{"formula": "Eu3(BO3)2", "sg": "C2/c", "xc": "HSE06", "theoretical band gap [eV]": 2.36}
{"formula": "(10-14)-oriented Zr3ON surface", "sg": "R-3", "xc": "r2SCAN", "work function [eV]": 2.86}
{"formula": "SrLaMgTaO6", "sg": "Pc", "xc": "r2SCAN", "density [g/cm³]": 6.90, "energy above competing phases [meV/atom]": -10, "cohesive energy [eV/atom]": 6.65}
{"formula": "Ca2HgSe3", "sg": "Cc", "xc": "r2SCAN+rVV10", "magnetic moment [μB per atom]": 0.00}
{"formula": "Zn2GeSiAs4", "sg": "I-4", "xc": "r2SCAN+rVV10", "density [g/cm³]": 5.07, "energy above competing phases [meV/atom]": 0, "cohesive energy [eV/atom]": 3.30}
{"formula": "Sr2CaIrO6", "sg": "P21/c", "expt.": "ordered moment 1.33 μB (powder, for Ir, neutron diffraction)", "xc": "r2SCAN", "largest atomic moment [μB]": 1.17, "magnetisation [T]": 0.00, "lead of parallel spins over the best other order [meV per magnetic atom]": -42}
{"formula": "(010)-oriented AgPtPS2 surface", "sg": "Cmc21", "xc": "r2SCAN", "surface energy [J/m²]": 0.65}
{"formula": "TlRe3Se4Cl2", "sg": "P-1", "xc": "r2SCAN+rVV10", "theoretical band gap [eV]": 1.70}
{"formula": "GaAl2As3", "sg": "Cc", "xc": "HSE06", "complexity factor of the holes in HSE06": 1.6, "hole mass in HSE06, in the lightest direction [mₑ]": 0.46, "hole mass in HSE06, in the heaviest direction [mₑ]": 0.54, "least vertical distance from the holes' band to the next, near its edge, in HSE06 [eV]": 0.01, "assured complexity factor of the holes in HSE06": 1.6, "assured density-of-states mass of the holes in HSE06 [mₑ]": 0.68}
{"formula": "Hf2NbC2", "sg": "C2/m", "xc": "r2SCAN", "bulk modulus [GPa]": 198}
{"formula": "(101)-oriented Sr2MoO5 surface", "sg": "Pnma", "xc": "r2SCAN+rVV10", "remark": "the crystal distorts in a learned potential", "semilocal electron affinity [eV]": 2.83, "semilocal ionisation energy [eV]": 5.41}
{"formula": "Y2CoAl4Ge2", "sg": "I4/mmm", "case": "neutral cobalt-site vacancy", "xc": "r2SCAN", "change of the net moment by a vacancy [μB]": 0.00}
{"formula": "Tb2Ir2Ge", "sg": "C2/c", "xc": "r2SCAN", "density [g/cm³]": 12.81, "energy above competing phases [meV/atom]": 2, "states at Fermi level [per eV per atom]": 0.61}
{"formula": "MnFe8", "sg": "I4/mmm", "xc": "r2SCAN", "density [g/cm³]": 7.79, "energy above competing phases [meV/atom]": 47, "cohesive energy [eV/atom]": 4.46, "states at Fermi level [per eV per atom]": 0.70}
{"formula": "CaGe(BO3)2", "sg": "R-3", "xc": "r2SCAN", "density [g/cm³]": 3.82, "energy above competing phases [meV/atom]": 6, "cohesive energy [eV/atom]": 6.14}
{"formula": "CuZn2AlS4", "sg": "I-4", "xc": "HSE06", "volume [Å³ per atom]": 19.3}